Mg2SnS3 in Immm, (010) surface, 11.0 Å film by PBE (remark: doubtful: it includes the strain energy of another functional's geometry) => surface energy 0.2 J/m2
orthorhombic Cd4S2Se3Zn in Imm2, No. 44, (1 0 0) surface, 4.2 Å thick layer by PBEsol => mean distance to the nearest neighbour 2.411 Å, distance between the film's outermost nuclei 3.103 Å, shortest distance between two atoms 2.267 Å
wurtzite AlP in P63mc, (10-10) surface, 10.0 Å film by PBE => ionization energy 5.7 eV
tetragonal Ge5Na in P-421m, No. 113, indium substitutional on germanium (7-fold site), 5% In doping by r2SCAN (remark: doubtful) => density of states within about 0.4 eV of the Fermi level 0.183 states/eV per atom
M-type yttrium tantalate, (0 1 0) surface, 16.6 Å thick layer by PBE => calculated smallest direct gap 3.626 eV; vs expt.: bulk YTaO4 (C2/c): optical gap 5.0 eV (single crystal, absorption edge from Tauc plots of polarized transmittance)
rock-salt CaSe in Fm-3m, (110) surface, 8.4 Å film by PBEsol => ionization energy 4.5 eV
reidite (zirconium orthosilicate) by MACE-MPA-0+D3(BJ) (machine-learned potential) => energy of formation -3.3 eV/atom; vs expt.: ZrSiO4 (zircon, I41/amd): formation enthalpy -2033.4 kJ/mol (298 K)
orthorhombic MgS4Zn3 in Pmn21, No. 31 by PBEsol => energy of formation -1.0 eV/atom
Ag in Fm-3m, (111) surface, 7.2 Å film by PBEsol (remark: doubtful: it includes the strain energy of another functional's geometry) => surface energy 1.0 J/m2; vs expt.: Ag (Fm-3m): mean surface energy 1.14 J/m² (crystal-vapour)
Ti6CN5 in C2/m, (010) surface, 4.5 Å film by optB88-vdW => work function 3.1 eV
cubic PbS4Sn3 in Pm-3m, No. 221 by SevenNet-l3i5 (machine-learned potential) (remark: doubtful: the cell and its end members may not have kept one structure) => energy of mixing from PbS and SnS in the Fm-3m structure 4.398 meV/atom
trigonal CuMgSb2Sr in P3m1, No. 156 by PET-OMAD-S (machine-learned potential) (remark: without LO-TO splitting) => top optical phonon 273 cm-1
orthorhombic GeN8Si2Sn3 in Imm2, No. 44, neutral vacancy on the nitrogen sublattice (next to 1 Ge, 1 Si and 2 Sn), periodic cell with 28 atoms by PBEsol => calculated widest gap near the Fermi level 0.427 eV, calculated gap between filled and empty levels 0.000 eV
monoclinic GeN2OSi in P21, No. 4, (1 0 0) surface, 9.6 Å thick layer by PBE+D3(BJ) => electron affinity 3.8 eV
CdZnSSe in P3m1, neutral Se-on-S antisite, under -1.5% of biaxial strain in the (0001) plane (on the ordered crystal's own axes), 36-atom cell, from the pure elements by PBE (remark: doubtful: it includes the strain energy of another functional's geometry) => defect formation energy 0.4 eV
AlBN2 in Imm2 by PBE+D3(BJ) => lattice constant a 2.674 Å, lattice constant b 25.23 Å, lattice constant c 4.554 Å, density 2.845 g/cm³, mean distance to the nearest neighbour 1.629 Å, mean distance from N to its nearest neighbour 1.588 Å
hexagonal Mn3Pt in P63/mmc, No. 194 by PET-OMat-S (machine-learned potential) => volume 12 Å³/atom; vs expt.: Mn3Pt (Pm-3m): volume 14.08 Å³/atom (diffraction)
In2GaAs2Sb in P-3m1, neutral Sb vacancy, under -0.8% of biaxial strain in the (0001) plane (on the ordered crystal's own axes), 24-atom cell by r2SCAN => density of states within about 0.4 eV of the Fermi level 0.389 states/eV per atom
monoclinic Hf2S4Te2Zr in C2/m, No. 12, free-standing 2D crystal, 1L nanosheet by HSE06@PBE => electron affinity 4.6 eV
NiCuIn in P3m1, (11-20) surface, 6.3 Å film by PBE => surface energy 1.0 J/m2
B2 CoGa in Pm-3m, (110) surface, 10.2 Å film by PBEsol => density of states within about 0.2 eV of the Fermi level 0.674 states/eV per atom
trigonal CsF6RbTi in P3m1, No. 156, (11-20) surface, 9.1 Å thick layer by HSE06 => calculated smallest direct gap 6.530 eV
triclinic magnesium metagermanate (MgGeO3) in P1, No. 1, neutral vacancy on the oxygen sublattice (site 3 of 6), periodic cell with 30 atoms by HSE06@PBE => calculated widest gap near the Fermi level 2.506 eV, calculated gap between filled and empty levels 2.506 eV; vs expt.: undoped MgGeO3 (Pbca): optical gap 5.68 eV (polycrystal, 295 K, diffuse reflectance)
cuprite dicopper oxide, palladium substitutional on copper, substitution level 1/16 by PBEsol => lattice constant a 4.241 Å, mean distance from the doped site to its 2 nearest neighbours 2.020 Å, change in volume per atom 1.036 %